Calculated properties

Q: What does r²SCAN+SOC give for Ta replacing Mo in Mo3CP2 (R32) (x_Ta = 16.7%)?
A: The mean density of states in a window of roughly ±0.4 eV centred on E_F is 0.361 states/eV per atom.

Q: What does MACE-MPA-0 (machine-learned potential) give for BaSrSnPbO6 (F-43m)?
A: The largest normal-mode wavenumber at the simulation cell's Brillouin-zone center is 709.1 1/cm.

Q: What does GGA-PBE give for a neutral vacancy on the Ge sublattice (site 1 of 2) in SnGe2Te3 (Cm) (24 atoms per supercell)?
A: The average outward movement of the atoms coordinating the defect site is 0.070 Å and the largest displacement magnitude among host-lattice atoms is 0.353 Å.

Q: What does MACE-MPA-0 (machine-learned potential) give for a freestanding sheet of CoMoS2Se2 (Cm) (1L nanosheet) (remark: doubtful: it includes the strain energy of another functional's geometry)?
A: The enthalpy of formation is -0.45 eV atom⁻¹.

Task: estimate the rev-vdW-DF2 result for a neutral vacancy on the Se sublattice in PtSSe (P2_1/m) (24 atoms per supercell) (remark: doubtful: the average over energy may be far from the value at the Fermi level itself, and can even change the other way).
Answer: mean density of states in a window of roughly ±0.4 eV centred on E_F 0.269 states/eV per atom

Q: What does GGA-PBEsol give for As replacing P in Ga2SbP (P-4m2) (substitution level 1/8)?
A: The cell length a is 4.086 Å, the length of lattice vector c is 5.806 Å, the average of the 4 shortest interatomic distances from the doping site is 2.496 Å and the volume change per atom is 0.763 %.

Task: estimate the r²SCAN result for a neutral native O interstitial in YScTa2O8 (P2) (supercell size: 24 atoms, reference: pure elements).
Answer: formation energy 1.28 eV

Task: estimate the PBE+D3(BJ) result for a sheet of Sb4Ga2Se6Te3 (Cm) (1 layer).
Answer: average nearest-neighbour interatomic distance 2.670 Å, thickness between the outermost atoms 7.384 Å, cell length a 4.056 Å and unit-cell parameter b 20.62 Å

Q: What does GGA-PBEsol give for a CuSn4(110) slab (Ccce) (d_slab = 5.5 Å)?
A: The electron work function is 4.35 eV.

Measurements on bulk CdSe (P63mc) find a band gap of 1.74 eV (300 K).
Task: estimate the GGA-PBEsol result for a CdSe(11-20) slab (P6_3/mmc) (d_slab = 10.2 Å).
Answer: calculated VBM–CBM gap 0.63 eV

Task: estimate the PET-MAD-S 1.6 (machine-learned potential) result for AlGaB2As4 (P-42m).
Answer: enthalpy of formation -0.11 eV atom⁻¹

Task: estimate the SevenNet-l3i5 (machine-learned potential) result for a neutral O vacancy (next to 1 Al, 1 As and 1 Li) in LiAlAs2O7 (C2) (33-atom cell, from the pure elements).
Answer: formation energy 2.09 eV

Task: estimate the PET-MAD-S 1.6 (machine-learned potential) result for TaNbP2 (Imm2).
Answer: average volume per atom 15.8 Å3/atom

Task: estimate the EAM (force field) result for Ni2AuAg (C2/m).
Answer: bulk modulus B 137 GPa

Task: estimate the DFT-LDA result for a freestanding sheet of In2TeSe (P6_3mc) (1L nanosheet) (remark: doubtful).
Answer: ionisation energy 5.56 eV

Task: estimate the HSE result for a ScAlN2(110) slab (P4/mmm) (d_slab = 10.7 Å).
Answer: conduction band minimum below the vacuum level 1.70 eV

Task: estimate the r²SCAN result for a Mg2Hg(100) slab (Pnma) (d_slab = 9.2 Å) (remark: doubtful: it includes the strain energy of another functional's geometry).
Answer: γ_surf 0.73 J/m2

Q: What does r²SCAN give for Zr replacing Y in YAuGe (Cmc2_1) (substitution level 1/8)?
A: The substitution energy is 1.56 eV.

Task: estimate the DFT-LDA result for a neutral vacancy on the As sublattice (site 2 of 7) in Ga5Al2As7 (Cm) (supercell size: 42 atoms, reference: pure elements) (remark: doubtful: it includes the strain energy of another functional's geometry).
Answer: formation energy 3.42 eV

Q: What does GGA-PBE give for a freestanding sheet of AsSbSTe2 (in-plane strain ε_xx = ε_yy = +1.5%) (remark: doubtful)?
A: The ionisation energy is 5.83 eV.

Task: estimate the GGA-PBE result for an YNbO4(100) slab (P2_1) (d_slab = 10.4 Å).
Answer: conduction band minimum below the vacuum level 3.92 eV

In the lab, bulk GaN (wurtzite, P63mc) shows a band gap of 3.42 eV (300 K).
Task: estimate the HSE06@PBE result for a wurtzite GaN(10-10) slab (P6_3mc) (d_slab = 5.5 Å).
Answer: calculated lowest direct bandgap 3.206 eV

Task: estimate the GGA-PBEsol result for an AuCdSn8(010) slab (C222) (d_slab = 17.7 Å).
Answer: average nearest-neighbour interatomic distance 2.855 Å, separation of the film's two opposite outermost atomic planes 14.63 Å and separation of the closest pair of atoms 2.766 Å

Task: estimate the PBEsol+D3 result for Zn4S3O (P-43m).
Answer: average volume per atom 17.0 Å3/atom

Task: estimate the DFT-LDA result for a PtPdNi2Si2(11-20) slab (P3m1) (d_slab = 5.8 Å).
Answer: mean density of states in a window of roughly ±0.2 eV centred on E_F 0.528 states/eV per atom

Experimentally, MgSnN2 (alloy, Fm-3m) has a band gap of 2.3 eV.
Task: estimate the HSE result for MgSnN2 (R3m).
Answer: calculated VBM–CBM gap 0.85 eV

Task: estimate the HSE result for a Pb3CdS4(11-20) slab (R-3m) (d_slab = 6.1 Å).
Answer: conduction band minimum below the vacuum level 4.20 eV

Task: estimate the PBEsol+D3(BJ) result for a Ga2AlAs3(100) slab (Imm2) (d_slab = 10.2 Å).
Answer: ionisation energy 5.10 eV

Task: estimate the DFT-LDA result for a freestanding sheet of Si2CO2 (I-4m2) (2 ML).
Answer: ionisation energy 7.61 eV

Q: What does GGA-PBEsol give for a Ga2AlPAs2(100) slab (I-4m2) (d_slab = 5.9 Å)?
A: The average nearest-neighbour interatomic distance is 2.398 Å, the separation of the film's two opposite outermost atomic planes is 4.503 Å and the separation of the closest pair of atoms is 2.351 Å.

Q: What does HSE give for a freestanding sheet of SiSeS?
A: The conduction band minimum below the vacuum level is 2.87 eV.

Q: What does GGA-PBEsol give for a neutral Sb-on-As antisite defect in In6P3As2Sb (P-4m2) (supercell size: 24 atoms, reference: pure elements) (remark: doubtful)?
A: The formation energy is 0.46 eV.